Computed values

Rb3SbSe4 in I-43m / r²SCAN / volume per atom 36 Å^3/atom
NaClF2 in P63/mmc / PBEsol / volume per atom 17 Å^3/atom
Cd2OS in Pnma / HSE06 / volume per atom 19 Å^3/atom
ZnCd2MgSe4 in Pm, under 0.5 GPa pressure / PET-MAD-S 1.6 (machine-learned potential) / volume per atom 26 Å^3/atom
MgLiRbSe2 in I-4m2 / optB86b-vdW / volume per atom 26 Å^3/atom
Ga2In2N3Sb in R3m / PET-OMAD-S (machine-learned potential) / volume per atom 17 Å^3/atom
In3NP2 in P63mc / PET-MAD-S 1.6 (machine-learned potential) / volume per atom 22 Å^3/atom
A15 RhNb3, (001)-plane biaxial strain: +1.5% / AM05 / volume per atom 17 Å^3/atom; vs lab value: unstrained RhNb3 (Pm-3n): volume = 16.73 Å³/atom (diffraction)
Zn2Ba2SiGe in P-6m2 / PBEsol / volume per atom 26 Å^3/atom
Mg5S3SeTe in R3m / r2SCAN+D3(BJ)-ATM / volume per atom 25 Å^3/atom
SnZr3H in Pm-3m / MACE-MPA-0 (machine-learned potential) / volume per atom 18 Å^3/atom
AgTaZr in P4/nmm / PET-OMAD-S (machine-learned potential) / volume per atom 19 Å^3/atom
SiSe2 in P-3m1 / vdW-DF-cx / volume per atom 21 Å^3/atom; vs lab value: SiSe2 (Ibam): volume = 28.25 Å³/atom (diffraction)
BiInO2 in P63/mmc, (11-20)-plane biaxial strain: -3.6% / HSE06 / volume per atom 16 Å^3/atom
thortveitite-type Sc2Ge2O7 / PBEsol / volume per atom 12 Å^3/atom
InPd3 in Pm-3m, +2% [001] uniaxial strain / TPSS / volume per atom 16 Å^3/atom
Pb2Zn2Se3Te in R3m / r²SCAN / volume per atom 31 Å^3/atom
Al3Ga2InSb6 in P3m1 / PBEsol+D3(BJ) / volume per atom 29 Å^3/atom
Ga7Hg in Fm-3m / PET-OMat-S (machine-learned potential) / volume per atom 20 Å^3/atom
Zn3Pt2Sc in P6/mmm, (0001)-plane biaxial strain: -0.5% / PET-MAD-S 1.6 (machine-learned potential) / volume per atom 16 Å^3/atom
WZrSe3Te in P3m1, under 4 GPa pressure / rVV10 / volume per atom 23 Å^3/atom
15R-SiC, +1.6% [11-20] uniaxial strain / revPBE0 / volume per atom 10 Å^3/atom; vs lab value: unstrained SiC (P3m1): volume = 10.35 Å³/atom (diffraction)
ScMo5 in C2/m, at 12 GPa / OFR2 / volume per atom 15 Å^3/atom
InGa2AsSb2 in Imm2, +3% [001] uniaxial strain / PET-MAD-S 1.6 (machine-learned potential) / volume per atom 29 Å^3/atom